Simulation summary

trigonal Na2BaS2 (P-3m1)
functional: PBE
computed widest gap near the Fermi level: 3.018 eV
computed gap between filled and empty levels: 3.018 eV

orthorhombic hafnium germanate (HfGeO4) (Cmmm), neutral Ge-site vacancy (V_{Ge}), 24-site supercell
functional: HSE06@PBE
computed widest gap near the Fermi level: 2.877 eV
computed gap between filled and empty levels: 1.385 eV
net spin moment of the cell: 4 μB
largest spin moment on one atom: 0.613 μB

In2GaAlP4 (P3m1)
functional: mBJ
computed widest gap near the Fermi level: 1.817 eV
computed gap between filled and empty levels: 1.817 eV
lab value: Al0.25Ga0.25In0.5P (alloy, F-43m): band gap 2.25 eV (disordered alloy, at direct-indirect crossover composition)

rhombohedral Na4PBr (R-3m)
functional: PBE0
remark: doubtful
computed widest gap near the Fermi level: 1.104 eV

α-trizinc diphosphide, Ge atom occupying a P lattice site (Ge_{P}) (site 3 of 3), sublattice concentration 1/16
functional: r²SCAN
computed widest gap near the Fermi level: 0.375 eV
computed gap between filled and empty levels: 0.000 eV
lab value: undoped Zn3P2 (P42/nmc): band gap 1.5 eV (300 K, direct)

monoclinic NiNa2O2 (C2/m)
functional: PBEsol
remark: doubtful: it relaxed to a cell whose proportions differ from the given one's by over 8%
computed widest gap near the Fermi level: 0.583 eV
computed gap between filled and empty levels: 0.583 eV

hexagonal boron nitride (BN) (P-6m2), neutral Li interstitial (Li_{i}), 48-site supercell
functional: r²SCAN0
remark: doubtful
computed widest gap near the Fermi level: 4.604 eV
net spin moment of the cell: 1 μB
largest spin moment on one atom: 0.303 μB
lab value: undoped BN (P-6m2): optical gap 6.04 eV (deep-UV cryogenic micro-photoluminescence of the exciton)

Mg6S4SeTe (P3m1)
functional: LAK
computed widest gap near the Fermi level: 2.110 eV
computed gap between filled and empty levels: 2.110 eV

2H-AgCoO2 (P63/mmc)
functional: HSE06
computed widest gap near the Fermi level: 2.724 eV
computed gap between filled and empty levels: 2.724 eV

orthorhombic NaSi2N3 (Cmc21)
functional: HSE06
computed widest gap near the Fermi level: 5.806 eV
computed gap between filled and empty levels: 5.806 eV

triclinic GaInAs2 (P1)
functional: HSE06
computed widest gap near the Fermi level: 0.702 eV
computed gap between filled and empty levels: 0.702 eV
lab value: Ga0.5In0.5As (alloy): band gap 0.8 eV (polycrystal, 100 K, direct, n = 5e16 to 2.5e18 cm-3, photoconductivity)

hexagonal hafnium monocarbide (HfC) (P63mc)
functional: B3LYP
computed widest gap near the Fermi level: 2.046 eV
computed gap between filled and empty levels: 2.046 eV

orthorhombic strontium difluoride
functional: PBE0@PBE
computed widest gap near the Fermi level: 10.35 eV
computed gap between filled and empty levels: 10.35 eV

Ga2AlP2As (P3m1), neutral Al interstitial, 24-atom cell
functional: r²SCAN
computed widest gap near the Fermi level: 0.730 eV
computed gap between filled and empty levels: 0.000 eV

tetragonal LuSi2NbO8 (I-4m2)
functional: HSE06
computed widest gap near the Fermi level: 4.432 eV
computed gap between filled and empty levels: 4.432 eV

rhombohedral AlInS3 (R-3), neutral Al-site vacancy (V_{Al}), 30-site supercell
functional: LDA
computed widest gap near the Fermi level: 0.671 eV
computed gap between filled and empty levels: 0.000 eV

tetragonal aluminum orthophosphate (AlPO4) (I-4), neutral Cu interstitial (Cu_{i}), -1.5% biaxial strain in the (001) plane, 48-atom supercell
functional: HSE06
remark: doubtful
computed widest gap near the Fermi level: 2.590 eV
lab value: undoped AlPO4 (phase not stated): optical gap 8.1 eV

SiCO4 (P21), Ga substituting for C, 1 in 4
functional: PBEsol
computed widest gap near the Fermi level: 5.198 eV
computed gap between filled and empty levels: 0.000 eV

alpha-quartz germanium oxide, N atom occupying an O lattice site (N_{O}), sublattice concentration 1/18
functional: PBE0@PBE
remark: doubtful
computed widest gap near the Fermi level: 3.965 eV
lab value: undoped GeO2 (hexagonal, quartz type, P3121): band gap 6.6 eV

trigonal Ge7Si5 (P3m1)
functional: TPSS
computed widest gap near the Fermi level: 0.571 eV
computed gap between filled and empty levels: 0.571 eV

orthorhombic CdYCsSe3 (Cmcm), neutral Se-site vacancy (V_{Se}) (4-fold site), 36-site supercell
functional: WC
computed widest gap near the Fermi level: 1.798 eV
computed gap between filled and empty levels: 1.798 eV
lab value: CdYCsSe3 (Cmcm): optical gap 2.54 eV (for light along the 11.1 Å axis, at an unstated temperature, by optical absorption, on a single crystal)

otavite (CdCO3) (R-3c), neutral C vacancy, 30-atom cell
functional: mBJ
computed widest gap near the Fermi level: 4.197 eV
computed gap between filled and empty levels: 4.197 eV

GeSiN2O (Cm), neutral N vacancy (next to 2 Ge and 1 Si), 30-atom cell
functional: HSE06@PBE
computed widest gap near the Fermi level: 1.867 eV
computed gap between filled and empty levels: 1.086 eV
net spin moment of the cell: 1 μB
largest spin moment on one atom: 0.120 μB

monoclinic GaAlIn2N4 (Pm), neutral In self-interstitial (In_{i}), 32-site supercell
functional: PW91
computed widest gap near the Fermi level: 0.677 eV
computed gap between filled and empty levels: 0.000 eV

α-LiAlO2 (R-3m)
functional: r²SCAN
computed widest gap near the Fermi level: 7.468 eV
computed gap between filled and empty levels: 7.468 eV

triclinic MgP2Mo2O10 (P1)
functional: HSE06@PBE
computed widest gap near the Fermi level: 2.125 eV
computed gap between filled and empty levels: 0.914 eV
largest spin moment on one atom: 1.709 μB

tetragonal SnSi2Ge3 (I-4m2), neutral antisite Sn on the Si sublattice (Sn_{Si}), +1% biaxial strain in the (001) plane, 54-atom supercell
functional: r²SCAN
computed widest gap near the Fermi level: 0.378 eV
computed gap between filled and empty levels: 0.378 eV

trigonal Ga3InSe3S (P3m1)
functional: HSE06@PBE
computed widest gap near the Fermi level: 1.415 eV
computed gap between filled and empty levels: 1.415 eV

15R-zinc(II) sulfide (R3m)
functional: HSE06
computed widest gap near the Fermi level: 3.521 eV
computed gap between filled and empty levels: 3.521 eV
lab value: ZnS (zinc-blende, F-43m): band gap 3.67 eV (298 K, direct, optical absorption)

monoclinic SnSSe (Cm), Te atom occupying a Se lattice site (Te_{Se}) (site 1 of 3), sublattice concentration 1/9
functional: PBEsol+D3(BJ)
computed widest gap near the Fermi level: 0.550 eV
computed gap between filled and empty levels: 0.550 eV
lab value: SnSSe (alloy, P-3m1): band gap 1.59 eV (nanostructure, diffuse reflectance)

trigonal Na6S5O (P3), Li atom occupying a Na lattice site (Li_{Na}) (9-fold site), sublattice concentration 1/18
functional: HSE06@PBE
computed widest gap near the Fermi level: 2.272 eV
computed gap between filled and empty levels: 2.272 eV

rhombohedral Al2Sc2YN5 (R3m)
functional: LAK
computed widest gap near the Fermi level: 0.766 eV
computed gap between filled and empty levels: 0.766 eV